Simulation summary

r²SCAN run on C15 TaV2 (space group No. 227), -3% axial strain along [110] at fixed cross-section finished: density of states within about 0.2 eV of the Fermi level = 1.381 states/eV per atom, energy relative to the unstrained cell = 10.08 meV/atom, uniaxial stress, positive in tension = -8.062 GPa
WC run on LuCuSi (space group No. 186), +2% biaxial strain parallel to (0001) finished: density of states within about 0.2 eV of the Fermi level = 0.167 states/eV per atom, energy relative to the unstrained cell = 9.507 meV/atom, mean in-plane stress, positive in tension = 4.436 GPa
r2SCAN+rVV10 run on Y2AgGe (space group No. 38) finished: density of states within about 0.2 eV of the Fermi level = 0.582 states/eV per atom, mean Fermi velocity = 3.013 10⁵ m/s
OFR2 run on TiPtCu2 (space group No. 139) finished: density of states within about 0.2 eV of the Fermi level = 0.659 states/eV per atom, mean Fermi velocity = 3.181 10⁵ m/s
rVV10 run on 1T-titanium diselenide, ε_[11-20] = +3.6%, uniaxial finished: density of states within about 0.2 eV of the Fermi level = 0.342 states/eV per atom, mean Fermi velocity = 3.001 10⁵ m/s, energy relative to the unstrained cell = 8.434 meV/atom, uniaxial stress, positive in tension = 3.257 GPa
GGA-PBEsol run on Co2Ni2GeSi (space group No. 99) finished: density of states within about 0.2 eV of the Fermi level = 1.181 states/eV per atom, spin polarisation near the Fermi level = -36.88 %, largest spin moment on one atom = 0.342 μB
HSE run on NiAgAl2 (space group No. 225) finished: density of states within about 0.2 eV of the Fermi level = 0.182 states/eV per atom, mean Fermi velocity = 13.67 10⁵ m/s, shear modulus (Hill average) = 43.79 GPa, Young's modulus (Hill average) = 118.6 GPa, elastic constant C11 = 161.7 GPa, elastic constant C12 = 122.8 GPa
HSE run on Sc4Pt3 (space group No. 166) finished: density of states within about 0.2 eV of the Fermi level = 0.305 states/eV per atom
r2SCAN+D3(BJ) run on Mo2ReSSe5 (space group No. 8), (001) in-plane biaxial strain of -2.4%, no out-of-plane cell relaxation finished: density of states within about 0.2 eV of the Fermi level = 0.408 states/eV per atom, mean in-plane stress, positive in tension = -4.714 GPa
GGA-PBEsol run on Ga3NPSb (space group No. 156), shear strain of +1.5% between the [0001] and [11-20] directions finished: density of states within about 0.2 eV of the Fermi level = 0.179 states/eV per atom, energy relative to the unstrained cell = 0.400 meV/atom, shear stress = 0.440 GPa
GGA-PBEsol run on Ta3Mg (space group No. 123) finished: density of states within about 0.2 eV of the Fermi level = 0.754 states/eV per atom, mean Fermi velocity = 3.997 10⁵ m/s, shear modulus (Hill average) = 66.93 GPa, Young's modulus (Hill average) = 170.7 GPa, elastic constant C11 = 229.5 GPa, elastic constant C12 = 113.8 GPa
HSE run on PdPt2Bi2 (space group No. 166), (0001) in-plane biaxial strain of +2%, no out-of-plane cell relaxation finished: density of states within about 0.2 eV of the Fermi level = 0.350 states/eV per atom, energy relative to the unstrained cell = 12.94 meV/atom, mean in-plane stress, positive in tension = 4.683 GPa
r²SCAN run on LuCu2 (space group No. 227), at the lattice parameters of LuIr2 finished: density of states within about 0.2 eV of the Fermi level = 0.659 states/eV per atom, Drude plasma energy (mean over directions) = 5.611 eV, resistivity times mean free path, ρλ (mean over directions) = 8.696 10⁻¹⁶ Ω m²
LDA (VWN) run on La2Co2AlSi (space group No. 99) finished: density of states within about 0.2 eV of the Fermi level = 0.714 states/eV per atom
r²SCAN run on YCu4Ga2 (space group No. 139) finished: density of states within about 0.2 eV of the Fermi level = 0.324 states/eV per atom
LDA run on Co2C (space group Pnnm) finished: density of states within about 0.2 eV of the Fermi level = 0.943 states/eV per atom
rev-vdW-DF2 run on Mg4PdAg2 (space group No. 166) finished: density of states within about 0.2 eV of the Fermi level = 0.377 states/eV per atom
optPBE-vdW run on Fe3Se (space group No. 63) (remark: doubtful: it relaxed to a cell whose proportions differ from the given one's by over 8%) finished: density of states within about 0.2 eV of the Fermi level = 0.988 states/eV per atom, spin polarisation near the Fermi level = -41.15 %, largest spin moment on one atom = 2.697 μB
GGA-PBEsol run on La2TiNbGe2 (space group No. 115), (001) in-plane biaxial strain of +2%, no out-of-plane cell relaxation finished: density of states within about 0.2 eV of the Fermi level = 1.090 states/eV per atom, energy relative to the unstrained cell = 9.676 meV/atom, mean in-plane stress, positive in tension = 3.309 GPa
MS2 run on Lu2ZrRh (space group No. 123), at the lattice parameters of Hf2ZrRh finished: density of states within about 0.2 eV of the Fermi level = 0.961 states/eV per atom, mean Fermi velocity = 3.347 10⁵ m/s
r2SCAN+SOC run on CrN (chromium nitride) (space group No. 189) finished: density of states within about 0.2 eV of the Fermi level = 0.418 states/eV per atom, largest spin moment on one atom = 1.485 μB, largest orbital moment on one atom, in size = 0.019 μB [experimental value: CrN (phase not stated): ordered moment = 2.36 μB (for Cr, 4.2 K, low-temperature distorted phase, neutron diffraction)]
HSE run on WC-type molybdenum phosphide, +1.5% biaxial strain parallel to (0001) finished: density of states within about 0.2 eV of the Fermi level = 0.316 states/eV per atom, mean Fermi velocity = 7.339 10⁵ m/s, energy relative to the unstrained cell = 8.749 meV/atom, mean in-plane stress, positive in tension = 6.368 GPa
HSE run on GdTeSe2O (space group No. 129), at the lattice parameters of LaTeSe2O finished: density of states within about 0.2 eV of the Fermi level = 0.125 states/eV per atom, spin polarisation near the Fermi level = 0.22 %, largest spin moment on one atom = 6.892 μB
r2SCAN-L run on D03 Mn3Ga (remark: not the ground state) finished: density of states within about 0.2 eV of the Fermi level = 0.704 states/eV per atom, mean Fermi velocity = 2.320 10⁵ m/s, spin polarisation near the Fermi level = 54.12 %, largest spin moment on one atom = 2.954 μB [experimental value: Mn3Ga (I4/mmm): ordered moment = 3 μB (powder, for Mn, neutron diffraction)]
HSE12 run on B11 TiAu (space group No. 129), shear strain of +3.38% between the [110] and [001] directions finished: density of states within about 0.2 eV of the Fermi level = 0.338 states/eV per atom, mean Fermi velocity = 6.242 10⁵ m/s, energy relative to the unstrained cell = 6.277 meV/atom, shear stress = 3.631 GPa
r²SCAN run on YRhPtZn (space group No. 216) finished: density of states within about 0.2 eV of the Fermi level = 0.499 states/eV per atom, mean Fermi velocity = 4.460 10⁵ m/s
GGA-PBEsol run on AlZrZn2 (space group No. 123) finished: density of states within about 0.2 eV of the Fermi level = 0.470 states/eV per atom, mean Fermi velocity = 5.806 10⁵ m/s, shear modulus (Hill average) = 40.34 GPa, Young's modulus (Hill average) = 106.9 GPa, elastic constant C11 = 127.9 GPa, elastic constant C12 = 86.88 GPa
AM05 run on ordered Mg0.5Cd0.5 (space group No. 123), at the lattice parameters of PdCd finished: density of states within about 0.2 eV of the Fermi level = 0.281 states/eV per atom, Drude plasma energy (mean over directions) = 8.821 eV, Drude plasma energy (in the basal plane) = 8.479 eV, Drude plasma energy (along c) = 9.468 eV, resistivity times mean free path, ρλ (mean over directions) = 8.702 10⁻¹⁶ Ω m², resistivity times mean free path, ρλ (in the basal plane) = 9.379 10⁻¹⁶ Ω m²
GGA-PBEsol run on GeSi6C (space group R3m), +2.4% uniaxial strain along [1-100], other dimensions held finished: density of states within about 0.2 eV of the Fermi level = 0.054 states/eV per atom, energy relative to the unstrained cell = 5.462 meV/atom, uniaxial stress, positive in tension = 3.990 GPa
r²SCAN run on Y2CoSn3 (space group No. 8) finished: density of states within about 0.2 eV of the Fermi level = 0.552 states/eV per atom, Drude plasma energy (mean over directions) = 2.707 eV, resistivity times mean free path, ρλ (mean over directions) = 25.16 10⁻¹⁶ Ω m²
WC run on face-centered cubic platinum, ε_[001] = +3%, uniaxial finished: density of states within about 0.2 eV of the Fermi level = 1.826 states/eV per atom, mean Fermi velocity = 4.188 10⁵ m/s, Drude plasma energy (mean over directions) = 8.732 eV, Drude plasma energy (in the basal plane) = 8.769 eV, Drude plasma energy (along c) = 8.657 eV, resistivity times mean free path, ρλ (mean over directions) = 3.555 10⁻¹⁶ Ω m² [experimental value: unstrained Pt (Fm-3m): plasma energy = 5.15 eV (Drude fit by eye to infrared optical constants), plasma energy = 5.1 eV]
MS1 run on Zr2PdAl3 (space group No. 166) finished: density of states within about 0.2 eV of the Fermi level = 0.883 states/eV per atom